DFT results

Co3 Fe2 Sn1 in #164 was studied in PBEsol+DMFT, where its maximum long-time d-shell magnetic moment in the paramagnetic phase equals 2.562 Bohr magnetons and its maximum instantaneous local moment of a d shell equals 2.781 Bohr magnetons.
cubic BaSi₂ (-0.75% isotropic strain within the (001) plane) was studied in SevenNet-0 (machine-learned potential) (remark: without LO-TO splitting), where its highest phonon wavenumber at q = 0 (without LO–TO splitting) equals 264 cm⁻¹. When BaSi2 (orthorhombic, Pnma) is measured, the highest zone-centre phonon is 486 cm⁻¹ (film, Raman microscopy).
Within BEEF-vdW, Pt2PdNi4 in C2/m (no spin) (remark: doubtful: it includes the strain energy of another functional's geometry) is found to have an energy with respect to the ferromagnetically initialized state of 70.33 meV per Ni atom.
Nb4FeCu3 in P4/mmm was studied in r²SCAN, where its formation energy from the elements equals 0.15 eV per atom.